Computed values

thallium(I) metavanadate (TlVO3) [Pnma, no. 62] by DFT (r2SCAN) => ΔEf -2.1 eV per atom
Pt8Sb6Te2Cl3 [P-3m1, no. 164] by DFT (r2SCAN) => ΔEf -0.5 eV per atom
copper tungsten selenide (Cu2WSe4) [I-42m, no. 121] by hybrid DFT (HSE06) => calculated direct gap Eg^dir 2.11 eV
Ta2NbAu [P42/mmc, no. 131] by DFT (r2SCAN) (remark: the magnetic order is undecided) => largest site-resolved magnetic moment 0.12 μB, magnetic polarization J 0.06 T, spin polarization ratio at the Fermi energy (absolute value) 1 %, magnetic energy difference ΔE = E_other − EFM (lowest-energy other order) 2 meV per magnetic atom
lithium orthoarsenate (Li3AsO4) [I-42m, no. 121] by DFT (PBE) => net spin moment 0.0 μ_B/atom
ZrTaBN [Cmcm, no. 63] by DFT (PBE) => ΔEf -1.2 eV per atom
CrV2O4(O2) [Pc, no. 7] by r2SCAN+U => volume 9 A^3/atom
CaLuAlO4 [P4/nmm] by DFT (r2SCAN) => density 6.28 g/cm^3, E_hull (compound itself excluded from the hull) 69 meV/atom, energy of cohesion 6.49 eV per atom
MgMnO3 [Pnma, no. 62] by DFT (PBE) => volume 9 A^3/atom
Mg2TaN3 [C2/m, no. 12] by hybrid DFT (HSE06) => calculated VBM–CBM gap 2.2 eV
BaBOF3 [P41212] by DFT (r2SCAN) => volume 13 A^3/atom [observed: BaBOF3 (Pnma): volume 14.17 Å³/atom (diffraction)]
dipotassium peroxide (K2O2) [I41/acd, no. 142] by DFT (PBE) => ΔEf -1.0 eV per atom [observed: K2O2 (orthorhombic, Cmce): formation enthalpy -495.8 kJ/mol (298 K)]
barium hexafluorohafnate (BaHfF6) [R-3, no. 148] by hybrid DFT (HSE06) => net spin moment 0.0 μ_B/atom
Fe2Se2Cl15 [P-1, no. 2] by r2SCAN+rVV10 => net spin moment 0.1 μ_B/atom
LiBeSb [P63mc, no. 186] by DFT (PBE) => volume 17 A^3/atom [observed: volume 16.78 Å³/atom (diffraction)]
manganese monogermanide (MnGe) [P63/mmc, no. 194] by DFT (r2SCAN) => density 6.50 g/cm^3, E_hull (compound itself excluded from the hull) 30 meV/atom, energy of cohesion 3.68 eV per atom, density of states at the Fermi energy 0.27 per eV per atom